First-principles data

## FeCrO₃ in R32, (112̄0) in-plane biaxial strain of +2.25%
PBE results
largest atomic spin magnetic moment: 3.482 Bohr magnetons
energy relative to the unstrained structure: 9.297 meV/atom
mean in-plane normal stress in the tension-positive convention: 6.668 GPa

## CdCl2-type cobalt chloride, uniaxial [112̄0] strain of +1.6%
rVV10 results
largest atomic spin magnetic moment: 2.505 Bohr magnetons
energy relative to the unstrained structure: 0.880 meV/atom
longitudinal stress in uniaxial tension (+) or compression (−): 0.843 GPa
lab value: unstrained CoCl2 (rhombohedral, R-3m): ordered moment = 3.1 μB (for Co, neutron diffraction)

## Y₂NiMnO₆ (YNMO) in P6̄m2
r2SCAN results
largest atomic spin magnetic moment: 3.641 Bohr magnetons
lab value: Y2NiMnO6 (P21/c): ordered moment = 3.12 μB (for Mn, 10 K, neutron powder diffraction)

## MnAg₃Li₅O₆ in Cc
PBE+U results
largest atomic spin magnetic moment: 3.140 Bohr magnetons

## MnCl2 in Fm-3m
rSCAN results
remark: not the ground state
largest atomic spin magnetic moment: 4.616 Bohr magnetons

## ReFeO₄ in C2/m
PBE+U results
largest atomic spin magnetic moment: 4.190 Bohr magnetons

## Ba2CuCrF8 in Fmmm, +1.5% biaxial strain in the (100) plane
PBEsol results
largest atomic spin magnetic moment: 3.458 Bohr magnetons

## Ni₂Lu₅Sb in I4/mcm
PBE results
largest atomic spin magnetic moment: 0.000 Bohr magnetons

## Eu2Cu9Mn3As7 in Pm
PBE+U results
largest atomic spin magnetic moment: 6.710 Bohr magnetons

## Fe₃WLi₂O₈ in Cc
r2SCAN results
largest atomic spin magnetic moment: 4.030 Bohr magnetons

## In₂EuSi₂ in P4mm
r2SCAN results
largest atomic spin magnetic moment: 6.521 Bohr magnetons

## CoLi₅OF₅ in Cmmm
r2SCAN results
largest atomic spin magnetic moment: 2.650 Bohr magnetons

## Ni15Al4Ge in P4/mmm
PBE results
largest atomic spin magnetic moment: 0.280 Bohr magnetons

## CrMnK₂F₇ in Imma
r2SCAN results
largest atomic spin magnetic moment: 4.610 Bohr magnetons

## CrCsS₂O₈ in P321
r2SCAN results
largest atomic spin magnetic moment: 2.810 Bohr magnetons

## CoMnF₄ in Cmm2, +1.6% strain along [010], no Poisson relaxation
PBE results
largest atomic spin magnetic moment: 4.550 Bohr magnetons
energy relative to the unstrained structure: 1.094 meV/atom
longitudinal stress in uniaxial tension (+) or compression (−): 2.390 GPa